Compound	Symmetry	System	Functional	Result	lab value
CoPtSi2	P21, #4	(010) plane strained biaxially by +2.25%	PBEsol	longest Si–X distance (X = first-shell neighbor) 3.140 Å; (010) out-of-plane strain -2.845 %	-
Hf2Ti3N5	R-3m, #166	(0001) plane strained biaxially by +2%	PBE	lattice parameter a 3.160 Å; unit-cell edge length c 37.20 Å; density ρ 8.833 g/cm3; mean nearest-neighbour distance 2.197 Å; shortest center-to-vertex distance in the Ti coordination polyhedron 2.170 Å; longest Ti–X distance (X = first-shell neighbor) 2.199 Å	-
NiAg2Cu4	I4mm, #107	(001) plane strained biaxially by -1.5%	PET-OMat-S (machine-learned potential)	V/N 13.3 Å³/atom	-
L12 Fe3Ge	-	-	PBE	D(E) averaged from about 0.2 eV below to about 0.2 eV above E_F 0.738 states/eV per atom; mean magnitude of the group velocity on the Fermi surface 2.552 10⁵ m/s; DOS spin polarization near E_F -54.16 %; maximum site-projected spin moment 2.176 Bohr magnetons; orientationally averaged unscreened plasma frequency 3.651 eV; ⟨ρλ⟩ (orientational average) 11.43 10⁻¹⁶ Ω m²	ordered moment = 2.2 μB (for Fe, magnetization and Mossbauer spectroscopy)